Computed values

formula, symmetry, case, functional, result, experiment
tetragonal Ta2NiH, "I4/mcm, tetragonal", -, r²SCAN, highest zone-centre vibrational wavenumber excluding the longitudinal-optical (LO) shift 1307 1/cm; minimum optical vibrational frequency 74 1/cm; vibrational frequency of hydrogen moving in phase with its own copies 1297 1/cm, -
monoclinic wolframite scandium orthoniobate, -, -, r²SCAN, highest zone-centre vibrational wavenumber excluding the longitudinal-optical (LO) shift 821 1/cm; position of the strongest Raman peak between 120 and 400 cm⁻¹ 361 1/cm; scattering efficiency S of the strongest band at Raman shifts from 120 to 400 cm⁻¹ 188.5 10⁻⁹ per cm and steradian; differential Raman cross-section per unit volume summed over all non-LO lines between 120 and 400 cm⁻¹ 679.2 10⁻⁹ per cm and steradian; area of the dominant Raman band in the 120–400 cm⁻¹ window normalised to the whole-spectrum area 11 %, -
monoclinic Sn2OBr2, "C2/m, monoclinic", -, r2SCAN+rVV10, highest zone-centre vibrational wavenumber excluding the longitudinal-optical (LO) shift 612 1/cm; position of the strongest Raman peak between 120 and 400 cm⁻¹ 151 1/cm; scattering efficiency S of the strongest band at Raman shifts from 120 to 400 cm⁻¹ 1204.8 10⁻⁹ per cm and steradian; differential Raman cross-section per unit volume summed over all non-LO lines between 120 and 400 cm⁻¹ 1516.9 10⁻⁹ per cm and steradian; area of the dominant Raman band in the 120–400 cm⁻¹ window normalised to the whole-spectrum area 28 %, -
SnBrF, Pnma, -, r2SCAN+rVV10, highest zone-centre vibrational wavenumber excluding the longitudinal-optical (LO) shift 320 1/cm; frequency ω of the phonon with the highest Raman intensity 156 1/cm; absolute Raman efficiency of the dominant line at wavenumbers greater than 50 cm⁻¹ 1531.9 10⁻⁹ per cm and steradian; total Raman scattering efficiency above 50 cm⁻¹ (excluding LO modes) 2756.6 10⁻⁹ per cm and steradian; integrated intensity of the strongest Raman peak relative to the total above 50 cm⁻¹ (LO modes excluded) 56 %, -
Sr2TeCl2, P-3m1, -, r2SCAN+rVV10, highest zone-centre vibrational wavenumber excluding the longitudinal-optical (LO) shift 186 1/cm; frequency ω of the phonon with the highest Raman intensity 135 1/cm; absolute Raman efficiency of the dominant line at wavenumbers greater than 50 cm⁻¹ 121.3 10⁻⁹ per cm and steradian; total Raman scattering efficiency above 50 cm⁻¹ (excluding LO modes) 189.3 10⁻⁹ per cm and steradian; area of the dominant Raman line normalised to that of the whole spectrum 64 %, -
pretulite (scandium(III) phosphate), -, -, r2SCAN+rVV10, highest zone-centre vibrational wavenumber excluding the longitudinal-optical (LO) shift 1086 1/cm; position of the strongest Raman peak between 120 and 400 cm⁻¹ 339 1/cm; scattering efficiency S of the strongest band at Raman shifts from 120 to 400 cm⁻¹ 62.9 10⁻⁹ per cm and steradian; differential Raman cross-section per unit volume summed over all non-LO lines between 120 and 400 cm⁻¹ 113.4 10⁻⁹ per cm and steradian; area of the dominant Raman band in the 120–400 cm⁻¹ window normalised to the whole-spectrum area 20 %, -
tetragonal lanthanum oxide iodide, "P4/nmm, tetragonal", -, r²SCAN, highest zone-centre vibrational wavenumber excluding the longitudinal-optical (LO) shift 464 1/cm; position of the strongest Raman peak between 120 and 400 cm⁻¹ 305 1/cm; scattering efficiency S of the strongest band at Raman shifts from 120 to 400 cm⁻¹ 128.2 10⁻⁹ per cm and steradian; differential Raman cross-section per unit volume summed over all non-LO lines between 120 and 400 cm⁻¹ 138.8 10⁻⁹ per cm and steradian; area of the dominant Raman band in the 120–400 cm⁻¹ window normalised to the whole-spectrum area 18 %, -
PbSnF6, R-3, window: 120 400, PBEsol, highest zone-centre vibrational wavenumber excluding the longitudinal-optical (LO) shift 557 1/cm, -
orthorhombic ZnIBr, "P222_1, orthorhombic", -, r2SCAN+rVV10, highest zone-centre vibrational wavenumber excluding the longitudinal-optical (LO) shift 222 1/cm; position of the strongest Raman peak between 120 and 400 cm⁻¹ 137 1/cm; scattering efficiency S of the strongest band at Raman shifts from 120 to 400 cm⁻¹ 614.2 10⁻⁹ per cm and steradian; differential Raman cross-section per unit volume summed over all non-LO lines between 120 and 400 cm⁻¹ 638.0 10⁻⁹ per cm and steradian; area of the dominant Raman band in the 120–400 cm⁻¹ window normalised to the whole-spectrum area 58 %, -
monoclinic mercury(II) metavanadate, "C2/m, monoclinic", -, r²SCAN, highest zone-centre vibrational wavenumber excluding the longitudinal-optical (LO) shift 978 1/cm; scattering efficiency S of the strongest band at Raman shifts from 120 to 400 cm⁻¹ 929.8 10⁻⁹ per cm and steradian; differential Raman cross-section per unit volume summed over all non-LO lines between 120 and 400 cm⁻¹ 2262.5 10⁻⁹ per cm and steradian; contribution of the strongest Raman mode between 120 and 400 cm⁻¹ to the total peak area above 50 cm⁻¹ (without longitudinal optical modes) 17 %, -
rhombohedral double perovskite Ba2BiTaO6, -, -, r²SCAN, highest zone-centre vibrational wavenumber excluding the longitudinal-optical (LO) shift 775 1/cm; position of the strongest Raman peak between 700 and 1400 cm⁻¹ 775 1/cm; scattering efficiency S of the strongest band at Raman shifts from 700 to 1400 cm⁻¹ 0.4 10⁻⁹ per cm and steradian; differential Raman cross-section per unit volume summed over all non-LO lines between 700 and 1400 cm⁻¹ 0.4 10⁻⁹ per cm and steradian; area of the dominant Raman band in the 700–1400 cm⁻¹ window normalised to the whole-spectrum area 0.0 %, -
Na5Ir2(HF2)F10, C2, -, r²SCAN, highest zone-centre vibrational wavenumber excluding the longitudinal-optical (LO) shift 1395 1/cm; ν (strongest IR line) 1072 1/cm; ratio of strongest-line to total infrared intensity (I_max/I_tot) 56 %; I_IR of the most intense line 5233 km/mol per formula unit; volume-normalized sum of all IR mode intensities 36.10 km/mol per Å³, -
trigonal Cs2MgCdCl6, "P-3m1, trigonal", -, r2SCAN+rVV10, highest zone-centre vibrational wavenumber excluding the longitudinal-optical (LO) shift 319 1/cm; position of the strongest Raman peak between 120 and 400 cm⁻¹ 257 1/cm; scattering efficiency S of the strongest band at Raman shifts from 120 to 400 cm⁻¹ 92.0 10⁻⁹ per cm and steradian; differential Raman cross-section per unit volume summed over all non-LO lines between 120 and 400 cm⁻¹ 128.3 10⁻⁹ per cm and steradian; area of the dominant Raman band in the 120–400 cm⁻¹ window normalised to the whole-spectrum area 57 %, -
Hg2BrCl, Pnma, -, r²SCAN, highest zone-centre vibrational wavenumber excluding the longitudinal-optical (LO) shift 273 1/cm, -
tetragonal YAg2Si2, "I4/mmm, tetragonal", -, r²SCAN, highest zone-centre vibrational wavenumber excluding the longitudinal-optical (LO) shift 490 1/cm; minimum optical vibrational frequency 88 1/cm; vibrational frequency of yttrium moving in phase with its own copies 117 1/cm, -
tetragonal Li7BaCd, "P4/mmm, tetragonal", -, r2SCAN+rVV10, highest zone-centre vibrational wavenumber excluding the longitudinal-optical (LO) shift 356 1/cm; minimum optical vibrational frequency 23 1/cm; vibrational frequency of barium moving in phase with its own copies 55 1/cm, -
RbAlBr4, I41/a, -, r²SCAN, highest zone-centre vibrational wavenumber excluding the longitudinal-optical (LO) shift 402 1/cm; position of the strongest Raman peak between 120 and 400 cm⁻¹ 207 1/cm; scattering efficiency S of the strongest band at Raman shifts from 120 to 400 cm⁻¹ 97.8 10⁻⁹ per cm and steradian; differential Raman cross-section per unit volume summed over all non-LO lines between 120 and 400 cm⁻¹ 106.4 10⁻⁹ per cm and steradian; area of the dominant Raman band in the 120–400 cm⁻¹ window normalised to the whole-spectrum area 45 %, -
Na3In4Te8, P422, -, r2SCAN+rVV10, highest zone-centre vibrational wavenumber excluding the longitudinal-optical (LO) shift 193 1/cm; minimum optical vibrational frequency 34 1/cm; vibrational frequency of sodium moving in phase with its own copies 90 1/cm, -
orthorhombic LiN, "Immm, orthorhombic", -, r²SCAN, highest zone-centre vibrational wavenumber excluding the longitudinal-optical (LO) shift 1538 1/cm; minimum optical vibrational frequency 185 1/cm; root-mean-square vibrational frequency 557 1/cm, -
orthorhombic LaTi2O5F, "Pnma, orthorhombic", -, r²SCAN, highest zone-centre vibrational wavenumber excluding the longitudinal-optical (LO) shift 848 1/cm; position of the strongest Raman peak between 120 and 400 cm⁻¹ 228 1/cm; scattering efficiency S of the strongest band at Raman shifts from 120 to 400 cm⁻¹ 305.0 10⁻⁹ per cm and steradian; differential Raman cross-section per unit volume summed over all non-LO lines between 120 and 400 cm⁻¹ 1808.2 10⁻⁹ per cm and steradian; area of the dominant Raman band in the 120–400 cm⁻¹ window normalised to the whole-spectrum area 11 %, -
tetragonal Li2NiOs3Si2, "P-4m2, tetragonal", -, r²SCAN, highest zone-centre vibrational wavenumber excluding the longitudinal-optical (LO) shift 583 1/cm; minimum optical vibrational frequency 81 1/cm; root-mean-square vibrational frequency 328 1/cm, -
trigonal LiSb2O3I, "P321, trigonal", -, r2SCAN+rVV10, highest zone-centre vibrational wavenumber excluding the longitudinal-optical (LO) shift 696 1/cm; position of the strongest Raman peak between 120 and 400 cm⁻¹ 206 1/cm; scattering efficiency S of the strongest band at Raman shifts from 120 to 400 cm⁻¹ 1118.7 10⁻⁹ per cm and steradian; differential Raman cross-section per unit volume summed over all non-LO lines between 120 and 400 cm⁻¹ 2699.3 10⁻⁹ per cm and steradian; area of the dominant Raman band in the 120–400 cm⁻¹ window normalised to the whole-spectrum area 34 %, -
tetragonal lanthanum orthoniobate, "I4_1/a, tetragonal", -, r²SCAN, highest zone-centre vibrational wavenumber excluding the longitudinal-optical (LO) shift 807 1/cm; position of the strongest Raman peak between 120 and 400 cm⁻¹ 305 1/cm; scattering efficiency S of the strongest band at Raman shifts from 120 to 400 cm⁻¹ 257.6 10⁻⁹ per cm and steradian; differential Raman cross-section per unit volume summed over all non-LO lines between 120 and 400 cm⁻¹ 739.0 10⁻⁹ per cm and steradian; area of the dominant Raman band in the 120–400 cm⁻¹ window normalised to the whole-spectrum area 21 %, "LaNbO4 (C2/c): highest zone-centre phonon = 803 cm⁻¹ (at room temperature, by Raman spectroscopy, on a polycrystal)"
tetragonal Rb2AsCl5, "I4mm, tetragonal", -, r2SCAN+rVV10, highest zone-centre vibrational wavenumber excluding the longitudinal-optical (LO) shift 387 1/cm; scattering efficiency S of the strongest band at Raman shifts from 120 to 400 cm⁻¹ 204.8 10⁻⁹ per cm and steradian; differential Raman cross-section per unit volume summed over all non-LO lines between 120 and 400 cm⁻¹ 843.7 10⁻⁹ per cm and steradian; area of the dominant Raman band in the 120–400 cm⁻¹ window normalised to the whole-spectrum area 22 %, -
Y2Cu6Zn11, R-3m, -, r²SCAN, highest zone-centre vibrational wavenumber excluding the longitudinal-optical (LO) shift 274 1/cm; minimum optical vibrational frequency 70 1/cm; vibrational frequency of yttrium moving in phase with its own copies 135 1/cm, -
tetragonal CaTa2H6, "I4/mmm, tetragonal", -, r²SCAN, highest zone-centre vibrational wavenumber excluding the longitudinal-optical (LO) shift 1454 1/cm; minimum optical vibrational frequency 99 1/cm; vibrational frequency of hydrogen moving in phase with its own copies 1190 1/cm, -
cubic Cs3PtH, "Pm-3m, cubic", -, r2SCAN+rVV10, highest zone-centre vibrational wavenumber excluding the longitudinal-optical (LO) shift 744 1/cm; ν (strongest IR line) 744 1/cm; ratio of strongest-line to total infrared intensity (I_max/I_tot) 96 %; I_IR of the most intense line 4359 km/mol per formula unit; volume-normalized sum of all IR mode intensities 26.80 km/mol per Å³, -
tetragonal aluminum orthoarsenate, "I-4, tetragonal", -, r²SCAN, highest zone-centre vibrational wavenumber excluding the longitudinal-optical (LO) shift 980 1/cm; position of the strongest Raman peak between 120 and 400 cm⁻¹ 359 1/cm; scattering efficiency S of the strongest band at Raman shifts from 120 to 400 cm⁻¹ 101.6 10⁻⁹ per cm and steradian; differential Raman cross-section per unit volume summed over all non-LO lines between 120 and 400 cm⁻¹ 141.3 10⁻⁹ per cm and steradian; area of the dominant Raman band in the 120–400 cm⁻¹ window normalised to the whole-spectrum area 50 %, -
tetragonal Ca2IrH5, "I4mm, tetragonal", -, r²SCAN, highest zone-centre vibrational wavenumber excluding the longitudinal-optical (LO) shift 2037 1/cm; minimum optical vibrational frequency 153 1/cm; vibrational frequency of hydrogen moving in phase with its own copies 1209 1/cm, -
double perovskite Ba2YSbO6, Fm-3m, window: 700 1400, PBEsol, highest zone-centre vibrational wavenumber excluding the longitudinal-optical (LO) shift 749 1/cm, -
cubic YbPdH3, "Pm-3m, cubic", -, r²SCAN, highest zone-centre vibrational wavenumber excluding the longitudinal-optical (LO) shift 1216 1/cm; minimum optical vibrational frequency 100 1/cm; vibrational frequency of hydrogen moving in phase with its own copies 890 1/cm, -
YPt2B2C, I4/mmm, -, r²SCAN, highest zone-centre vibrational wavenumber excluding the longitudinal-optical (LO) shift 1362 1/cm; minimum optical vibrational frequency 59 1/cm; vibrational frequency of yttrium moving in phase with its own copies 112 1/cm, -